Computed values

Calculations on MoAlB MAB phase (space group Cmcm) with WC (remark: doubtful: it includes the strain energy of another functional's geometry) yield an E_form of -0.47 eV atom⁻¹. In experiments on it, the formation enthalpy is -132 kJ/mol (layered orthorhombic MoAlB, ceramic, 298 K, thermal analysis and calorimetry with literature data for MoB and Al).

With DFT-LDA, we obtain for a 2D sheet of CdI2-type iron(II) bromide (space group P-3m1) (1 layer) (remark: doubtful: it includes the strain energy of another functional's geometry) an E_form of -0.66 eV atom⁻¹.

Calculations on In2 S1 Se1 (space group P-3m1) with SevenNet-0+D3(BJ) (machine-learned potential) yield an E_form of -0.55 eV atom⁻¹.

Calculations on SiGe (space group P3m1) with r2SCAN+SOC (remark: doubtful: it includes the strain energy of another functional's geometry) yield an E_form of 0.02 eV atom⁻¹.

Calculations on Mo1 Si6 W2 (space group C222) with GGA-PBE yield an E_form of -0.34 eV atom⁻¹.

Calculations on a 2D sheet of magnesium aluminum hydride (space group P-3m1) (1 layer) with SevenNet-0+D3(BJ) (machine-learned potential) yield an E_form of -0.01 eV atom⁻¹.

Calculations on As1 Br2 Ca2 P1 Sr2 (space group I4/mmm) with GGA-PBEsol yield an E_form of -1.53 eV atom⁻¹.

Calculations on anatase HfO2 (space group I41/amd) with GGA-PBEsol (remark: doubtful: it includes the strain energy of another functional's geometry) yield an E_form of -3.64 eV atom⁻¹. Experimentally, HfO2 (monoclinic, P21/c) has a formation enthalpy of -1113 kJ/mol, or -3.8457 eV/atom (298 K).

With vdW-DF-cx, we obtain for LaYO2H2 (space group P4/nmm) (remark: doubtful: it includes the strain energy of another functional's geometry) an E_form of -2.41 eV atom⁻¹.

Calculations on CdMgO2 (space group R-3m) with r²SCAN yield an E_form of -2.06 eV atom⁻¹.

With GGA-PBE, we obtain for Co2 P2 Re1 W1 (space group Pmn21) an E_form of -0.39 eV atom⁻¹.

With MACE-MPA-0 (machine-learned potential), we obtain for Cd1 N2 Rb1 Y1 (space group P222) an E_form of -0.22 eV atom⁻¹.